With PET-OMat-S (machine-learned potential), we obtain for Mn<sub>2</sub>Co<sub>21</sub>B<sub>6</sub> (space group Fm-3m) ((001) biaxial strain, ε = +0.75%) a strain energy of 1.276 meV/atom and a mean biaxial stress (tension positive) of 2.753 GPa.
Experiment gives NbNi3 (Pmmn) a = 4.26, b = 5.116, c = 4.565 Å (diffraction, on the paper's own axes). With r2SCAN meta-GGA, we obtain for NbNi<sub>3</sub> (space group Pmmn) (-1% strain applied along the [100] axis) a lattice parameter a of 4.173 Å, a cell length b of 5.075 Å, a c-axis lattice parameter of 4.528 Å, a density of 9.316 g/cm3, an average distance from each atom to its closest neighbor of 2.508 Å and a shortest center-to-vertex distance in the Ni coordination polyhedron of 2.497 Å.
With r²SCAN+D3(BJ), we obtain for CClSb (space group I4mm) (under 1.5 GPa pressure) a mean atomic volume of 30 A^3/atom.
With DFT (PBEsol), we obtain for ScRh₂CuB (space group P4/mmm, tetragonal) a density of electronic states g(E) within roughly 0.2 eV on either side of the Fermi level of 0.330 states/eV per atom.